First-principles data

Ca2NiTiO6 (space group C2/m)
functional: HSE06
calculated minimum direct band gap: 1.96 eV

Ga2SiF6 (space group Fm-3m)
functional: HSE06
calculated minimum direct band gap: 5.38 eV

PbNb2O6 (space group C2/c)
functional: HSE06
calculated minimum direct band gap: 4.00 eV

Ba4F7SbTe2 (space group #160)
functional: HSE06+D3
calculated minimum direct band gap: 1.86 eV
crystal density: 5.48 g/cm3
ΔE vs. competing phases: 46 meV per atom

Br20Ca5Cs6Tl4 (space group #1)
functional: HSE06
calculated minimum direct band gap: 5.14 eV

AgI (silver monoiodide) (space group #156)
functional: HSE06
calculated minimum direct band gap: 2.60 eV
observed: AgI (wurtzite, P63mc): band gap = 2.8 eV (300 K)

CuGaSSe (space group #24)
functional: HSE06
calculated minimum direct band gap: 1.74 eV
observed: CuGaSSe (I-42d): band gap = 2.08 eV (experimental value quoted from Samanta)

Li2PdO3 (space group C2/m)
functional: r²SCAN
calculated minimum direct band gap: 1.98 eV
observed: band gap = 2.29 eV (UV-vis diffuse reflectance)

TlBO2 (thallium(I) metaborate) (space group #4)
functional: HSE06
calculated minimum direct band gap: 3.94 eV

ClGaO3Sr2 (space group #129)
functional: HSE06
calculated minimum direct band gap: 4.75 eV

GaH5Sr (space group #4)
functional: HSE06
calculated minimum direct band gap: 2.97 eV

BaPtS6 (space group R-3)
functional: HSE06
calculated minimum direct band gap: 1.57 eV

Cs2NiH6 (space group Fm-3m)
functional: HSE06
calculated minimum direct band gap: 4.46 eV

BaSe5Si2 (space group #227)
functional: HSE06
calculated minimum direct band gap: 2.90 eV

CsTiOF3 (space group P31m)
functional: r²SCAN
calculated minimum direct band gap: 4.30 eV

K2Si2O5 (space group R32)
functional: r²SCAN
calculated minimum direct band gap: 5.01 eV

NbCl5 (space group I4/m)
functional: r²SCAN+rVV10
calculated minimum direct band gap: 1.99 eV
observed: NbCl5 (C2/m): band gap = 2.7 eV

Br2Cl5Cs3Pb2 (space group #139)
functional: HSE06
calculated minimum direct band gap: 3.06 eV

CuLiNb2O6 (space group #146)
functional: HSE06
calculated minimum direct band gap: 2.40 eV

chalcopyrite magnesium germanium diphosphide
functional: r²SCAN
calculated minimum direct band gap: 1.75 eV
observed: MgGeP2 (sphalerite, F-43m): band gap = 2.0 eV

LiZn2BO4 (space group Pmn21)
functional: HSE06
calculated minimum direct band gap: 4.98 eV

As4Ba3CuTa (space group #62)
functional: HSE06
calculated minimum direct band gap: 1.60 eV
crystal density: 5.66 g/cm3
ΔE vs. competing phases: 30 meV per atom

ScOBr (scandium oxide bromide) (space group #63)
functional: HSE06
calculated minimum direct band gap: 4.95 eV

MnAgAs (space group P4/nmm)
functional: HSE06
calculated minimum direct band gap: 0.84 eV

BiBrCl2 (space group Cmcm)
functional: HSE06
calculated minimum direct band gap: 2.49 eV

BaMg4Sb2Te2 (space group R-3m)
functional: rev-vdW-DF2
calculated minimum direct band gap: 1.39 eV

InSe (indium(II) selenide) (space group #58)
functional: HSE06
calculated minimum direct band gap: 1.86 eV
observed: InSe (rhombohedral, R3m): smallest direct gap = 1.35 eV

1T-stannic selenide
functional: HSE06+D3
calculated minimum direct band gap: 1.84 eV
crystal density: 6.21 g/cm3
ΔE vs. competing phases: -64 meV per atom
observed: smallest direct gap = 1.97 eV (CdI2 type, single crystal, 77 K, allowed direct transitions, optical absorption edge), density = 6.01 g/cm³ (trigonal)

Br3NaNb2O4 (space group #35)
functional: HSE06
calculated minimum direct band gap: 1.66 eV

GeTe4Th (space group #36)
functional: HSE06
calculated minimum direct band gap: 1.14 eV

ordered CsHg0.5Cd0.5Br3 (space group #164)
functional: HSE06
calculated minimum direct band gap: 2.97 eV

B3H2N3 (space group #6)
functional: HSE06+D3
calculated minimum direct band gap: 5.29 eV
crystal density: 1.78 g/cm3